According to HSE06+D3(BJ), CaSb2S4 [R-3m] has a calculated min. direct gap of 1.334 eV and a hole eff. mass (directional harmonic avg.) of 0.596 m_e.

According to mTASK, Mg5CdO6 [P-3m1] has a calculated min. direct gap of 4.061 eV.

At the r2SCAN level, lanthanum fluoride selenide (LaSeF) [P6_3/mmc] shows a calculated min. direct gap of 2.144 eV. As measured, LaSeF (P63/mmc) has a band gap of 2.81 eV (powder, diffuse reflectance).

At the DSH level, CsLiZnO2 [I-4m2] shows a calculated min. direct gap of 5.792 eV.

At the evGW0@r²SCAN level, SnSi7 [Cm] shows a calculated min. direct gap of 1.132 eV.

At the PBEsol+D3(BJ) level, InGaSe2 [P3m1] (under 2 GPa) shows a calculated min. direct gap of 0.503 eV.

According to HSE06, wurtzite aluminum phosphide [P6_3mc] has a calculated min. direct gap of 3.257 eV. Experiment gives AlP (zincblende, F-43m) a smallest direct gap of 3.62 eV (298 K).

At the GW (G0W0 from r²SCAN) level, wurtz-stannite Cu2CdSiS4 (+1.5% [010] uniaxial strain, lateral dimensions fixed) (remark: doubtful: the differences between the cells may be largely numerical noise or rounding) shows a calculated min. direct gap of 1.863 eV. In experiments on unstrained Cu2CdSiS4 (orthorhombic, Pmn21), the band gap is 2.45 eV.

At the HSE06 level, In2Al3As3P2 [R3m] (-1% (0001) biaxial strain) shows a calculated min. direct gap of 2.232 eV.

According to HSE12, IrSnTe [P2_1/c] (lattice parameters set to IrSnSe values) has a calculated min. direct gap of 1.317 eV.

According to HSE06, CdBe6S7 [R3m] has a calculated min. direct gap of 2.803 eV.

At the HISS level, CuGa2AsS2 [I-4m2] (uniaxial strain ε = +2% along [100]) shows a calculated min. direct gap of 1.567 eV, an energy relative to the unstrained structure of 3.043 meV atom⁻¹ and an axial stress under uniaxial loading (tensile positive) of 2.425 GPa.